According to RS-DDH, Ga replacing Fe (Ga_Fe) in Cs₄FeO₃ (cesium iron oxide) [P-1, No. 2] (1/4 substitution) (remark: doubtful: the moment doesn't fit the electron count, so bands are partly filled on this k-mesh) has a computed maximum bandgap in the neighbourhood of the Fermi energy of 1.312 eV, a computed HOMO-LUMO gap of 0.000 eV, a total spin magnetic moment of the cell of 12 Bohr magnetons and a largest atomic spin magnetic moment of 3.564 Bohr magnetons.

At the DFT (PBEsol) level, a neutral Ga-on-In antisite in InGa2AlP4 [I-4] (40-atom cell) shows a computed maximum bandgap in the neighbourhood of the Fermi energy of 1.544 eV and a computed HOMO-LUMO gap of 1.544 eV.

At the HSE06 hybrid DFT level, RbZn₄P₃ (rubidium zinc phosphide) [R-3m, No. 166] shows a computed maximum bandgap in the neighbourhood of the Fermi energy of 1.166 eV and a computed HOMO-LUMO gap of 1.166 eV.

According to HSE06 hybrid DFT, UPd2S4 [C2/c] (remark: doubtful) has a computed maximum bandgap in the neighbourhood of the Fermi energy of 1.538 eV.

In the lab, Cu2CdSnSe4 (I-42m) shows a band gap of 0.89 eV (tetragonal). According to HSE06 hybrid DFT, stannite Cu₂CdSnSe₄ has a computed maximum bandgap in the neighbourhood of the Fermi energy of 0.696 eV and a computed HOMO-LUMO gap of 0.696 eV.

In experiments on undoped InSb (sphalerite, F-43m), the band gap is 0.17 eV (300 K, direct). According to HSE06+SOC, Gd replacing In (Gd_In) in zinc-blende InSb (x_Gd = 25%) has a computed maximum bandgap in the neighbourhood of the Fermi energy of 0.958 eV, a computed HOMO-LUMO gap of 0.958 eV, a total spin magnetic moment of the cell of 6.954 Bohr magnetons, a largest atomic spin magnetic moment of 6.879 Bohr magnetons and a maximum magnitude of the site-projected orbital moment of 0.001 Bohr magnetons.

According to B3LYP, Mo4Se5Te3 [Cm] has a computed maximum bandgap in the neighbourhood of the Fermi energy of 1.606 eV and a computed HOMO-LUMO gap of 1.606 eV.

Experimentally, Ga2Te5 (I4/m) has a smallest direct gap of 1.36 eV (film, optical absorption corrected for scattering). At the revM11 level, Ga₂Te₅ (gallium telluride) [I4/m, No. 87] shows a computed maximum bandgap in the neighbourhood of the Fermi energy of 5.612 eV and a computed HOMO-LUMO gap of 5.612 eV.

At the r2SCAN meta-GGA level, Ag replacing Pd (Ag_Pd) in Ti₂Pd₂AlSb (titanium palladium aluminum antimonide) [I-42d, No. 122] (1/8 substitution) shows a computed maximum bandgap in the neighbourhood of the Fermi energy of 0.612 eV and a computed HOMO-LUMO gap of 0.000 eV.

At the HSE06 hybrid DFT level, Zn replacing Al (Zn_Al) (site 2 of 2) in ordered Sc₀.₃₇₅In₀.₃₇₅Al₀.₂₅N [P3m1, No. 156] (1/4 substitution) shows a computed maximum bandgap in the neighbourhood of the Fermi energy of 1.697 eV, a computed HOMO-LUMO gap of 0.186 eV, a total spin magnetic moment of the cell of 1 Bohr magnetons and a largest atomic spin magnetic moment of 0.351 Bohr magnetons.

According to PBE0, a neutral O vacancy (site 3 of 3) in Ca3MgO4 [Pmmm] (32-atom cell) (remark: doubtful) has a computed maximum bandgap in the neighbourhood of the Fermi energy of 3.056 eV.

At the HSE06 hybrid DFT level, Si replacing O (Si_O) (next to 1 Sn) in Ruddlesden-Popper Ba₂SnO₄ (1/20 substitution) shows a computed maximum bandgap in the neighbourhood of the Fermi energy of 1.774 eV, a computed HOMO-LUMO gap of 1.774 eV, a total spin magnetic moment of the cell of 2 Bohr magnetons and a largest atomic spin magnetic moment of 0.751 Bohr magnetons.

According to r2SCAN+rVV10, P replacing As (P_As) in As2 Co2 Cu1 O8 [P-1, No. 2] (1/8 substitution) has a computed maximum bandgap in the neighbourhood of the Fermi energy of 0.985 eV and a computed HOMO-LUMO gap of 0.391 eV.

According to AM05, Zn replacing Nb (Zn_Nb) in wolframite InNbO₄ (1/4 substitution) has a computed maximum bandgap in the neighbourhood of the Fermi energy of 2.801 eV and a computed HOMO-LUMO gap of 0.000 eV.

According to HSE06+D3(BJ), Be substituting for In in InSiTe3 [P-31m] (1 in 6) has a computed maximum bandgap in the neighbourhood of the Fermi energy of 0.616 eV and a computed HOMO-LUMO gap of 0.000 eV.

At the HSE12s level, N4 Si2 Sn1 [Cc, No. 9] shows a computed maximum bandgap in the neighbourhood of the Fermi energy of 3.811 eV and a computed HOMO-LUMO gap of 3.811 eV.

At the HSE06 hybrid DFT level, Cr replacing Bi (Cr_Bi) in rhombohedral BiAlO₃ [R3c, No. 161] (1/8 substitution) shows a computed maximum bandgap in the neighbourhood of the Fermi energy of 3.804 eV, a computed HOMO-LUMO gap of 3.804 eV, a total spin magnetic moment of the cell of 3 Bohr magnetons and a largest atomic spin magnetic moment of 2.948 Bohr magnetons.

In the lab, undoped MgGeO3 (Pbca) shows an optical gap of 5.68 eV (polycrystal, 295 K, diffuse reflectance). At the rSCAN level, Si replacing O (Si_O) (4-fold site) in CaIrO3-type MgGeO₃ (1/30 substitution) (remark: doubtful) shows a computed maximum bandgap in the neighbourhood of the Fermi energy of 1.390 eV.

At the HSE06 hybrid DFT level, CaN₆ (calcium nitride) [Fddd, No. 70] shows a computed maximum bandgap in the neighbourhood of the Fermi energy of 4.780 eV and a computed HOMO-LUMO gap of 4.780 eV.

According to DFT (PBEsol), MgGeAs2 [I-42d] has a computed maximum bandgap in the neighbourhood of the Fermi energy of 0.684 eV and a computed HOMO-LUMO gap of 0.684 eV.

In the lab, undoped Si3N4 (P31c) shows an optical gap of 5.6 eV (powder, diffuse reflectance edge). At the MS1 level, Na replacing Si (Na_Si) (site 2 of 2) in α-Si₃N₄ (1/24 substitution) shows a computed maximum bandgap in the neighbourhood of the Fermi energy of 4.184 eV and a computed HOMO-LUMO gap of 0.108 eV.

At the HSE06 hybrid DFT level, the neutral Te vacancy (V_Te) (site 2 of 3) in ordered Mg₀.₂₅Cd₀.₇₅Se₀.₂₅Te₀.₇₅ [R3m, No. 160] (supercell of 32 atoms) shows a computed maximum bandgap in the neighbourhood of the Fermi energy of 1.722 eV and a computed HOMO-LUMO gap of 1.722 eV.

According to rMS-RPBEl, Ga3AlP2Sb2 [Amm2] has a computed maximum bandgap in the neighbourhood of the Fermi energy of 0.444 eV and a computed HOMO-LUMO gap of 0.444 eV.

At the SCAN+rVV10 level, Sc substituting for Y in YPb2SbO6 [C2/m] (1 in 4) shows a computed maximum bandgap in the neighbourhood of the Fermi energy of 2.636 eV and a computed HOMO-LUMO gap of 2.636 eV.